compound & space group & system & method & remark & volume per atom [A^3/atom] & expt. \\
\hline
TiNbMoN$_{3}$ & #8 & - & r2SCAN & - & 10.2 & - \\
Co$_{3}$NiSi$_{8}$ & #221 & under biaxial strain of +4.5% in the (110) plane & MS-B86bl & - & 13.2 & - \\
ZrSe$_{3}$ & #11 & under biaxial strain of +1.5% in the (001) plane & HSE06+D3(BJ) & - & 22.9 & unstrained ZrSe3 (P21/m): volume = 23.74 Å³/atom (diffraction) \\
ZnGa$_{2}$SeS$_{3}$ & #8 & - & r2SCAN+D4 & - & 21.2 & - \\
CuAs$_{3}$O$_{8}$ & #12 & - & r2SCAN & doubtful: two programs disagree under PBEsol & 13.2 & - \\
Rb$_{2}$SnCd$_{2}$Te$_{4}$ & #12 & - & PBEsol & - & 35.2 & - \\
Ca$_{4}$GeAs & #123 & - & r2SCAN+D3(BJ) & - & 28.8 & - \\
NbSe$_{2}$ & #194 & - & SCAN+rVV10 & - & 24.1 & volume = 21.44 Å³/atom (diffraction) \\